When a Cl-on-O substitution (next to 1 Cu and 2 Mo) in cupric molybdate-III (6.25% Cl) is calculated with HSE (remark: not the ground state; doubtful: the run may have ended in a false, metastable or unconverged electronic or spin state), the calculated widest band gap in the vicinity of the Fermi level is 2.224 eV, the calculated energy gap between occupied and unoccupied states is 0.000 eV and the maximum local spin moment is 0.747 μ_B.

When Sr6Te5Se [#12] is calculated with HSE, the calculated E_gap is 2.52 eV.

When vanadium(II) oxide [#166] is calculated with GGA-PBEsol, the volume is 8.5 Å3/atom. Measurements on VO (Fm-3m) find a volume of 8.57 Å³/atom (diffraction).

We ran HISS on an AgZn2GaS4(100) slab [#121] (13.7 Å film) and found that its IP is 7.22 eV.

When the neutral F self-interstitial in matlockite-type BaFI [#129] (24-atom cell) is calculated with vdW-DF2 (remark: doubtful), the net spin magnetic moment per cell is 0.333 μ_B and the maximum local spin moment is 0.110 μ_B.

We ran r²SCAN on a Ta5Sn(010) slab [#65] (6.8 Å film) and found that its work function Φ is 5.04 eV.

We ran r2SCAN+D3(BJ)-ATM on an Y3Sc2InN6(010) slab [#65] (21.3 Å film) and found that its calculated lowest direct bandgap is 0.725 eV.

We ran HSE on the (0001) surface of BaAu3Bi3 [P63/m] (4.8 Å film) and found that its calculated E_gap is 0.00 eV.

When ZrSn3S8 [#10] is calculated with rev-vdW-DF2, the formation energy is -0.78 eV per atom.

When an Al-on-Ga substitution in CoGaSn [#216] (1 in 8) is calculated with HSE, the average DOS within approximately ±0.4 eV of the Fermi level is 0.483 states/eV per atom.

We ran r²SCAN on B substituting for C in Ca2NiAgC [P4/mmm] (1 in 6) and found that its average DOS within approximately ±0.4 eV of the Fermi level is 0.361 states/eV per atom.

We ran LDA on AuInSb [#216] and found that its average DOS within approximately ±0.2 eV of the Fermi level is 0.574 states/eV per atom and its average electron speed at the Fermi level is 7.900 10⁵ m/s.

When a NbRuCo(11-20) slab [#194] (8.4 Å film) is calculated with GGA-PBEsol, the calculated E_gap is 0.00 eV.

When a dicobalt nitride(11-20) slab [#162] (9.3 Å film) is calculated with N12, the total magnetic moment per atom is 0.14 μ_B/atom.

When a Ba6PdAg5(100) slab [#65] (8.4 Å film) is calculated with GGA-PBEsol, the average DOS within approximately ±0.2 eV of the Fermi level is 0.845 states/eV per atom.

When a neutral Ge monovacancy (site 4 of 6) in Sn3Ge7Si2 [#5] (36-atom cell) is calculated with GGA-PBEsol, the average DOS within approximately ±0.4 eV of the Fermi level is 0.205 states/eV per atom.

When CaAu2Ge2 [#139] is calculated with GGA-PBEsol, the average DOS within approximately ±0.4 eV of the Fermi level is 0.316 states/eV per atom.

When a TiRu2Al(110) slab [#123] (4.3 Å film) is calculated with r²SCAN, the work function Φ is 4.54 eV.

We ran HSE on a neutral Sr-on-La antisite defect (site 2 of 3) in SrLa5In6 [#71] (24-atom cell, from the pure elements) (remark: doubtful: it includes the strain energy of another functional's geometry) and found that its E_f is 0.48 eV.

We ran LDA on a neutral Zr vacancy in Zr4AlAs [P4/mcc] (24-atom cell) and found that its average DOS within approximately ±0.4 eV of the Fermi level is 0.883 states/eV per atom.

We ran HSE on a Zr-on-Y substitution in YRhPtSi2 [#67] (1 in 6) (remark: doubtful: it includes the strain energy of another functional's geometry) and found that its ΔE_sub is 1.04 eV.

We ran SevenNet-l3i5 (machine-learned potential) on a Ta-on-Cd substitution in wurtz-stannite Cu2CdSiS4 (1 in 4) and found that its ΔE_sub is 1.23 eV.

When Sn3P4 [R-3m] is calculated with AM05 (remark: doubtful: it includes the strain energy of another functional's geometry), the formation energy is 0.06 eV per atom.

When Sc2PdZn6 [#12] is calculated with SevenNet-0 (machine-learned potential) (remark: doubtful: it relaxed to a cell whose proportions differ from the given one's by over 8%), the volume is 17.0 Å3/atom.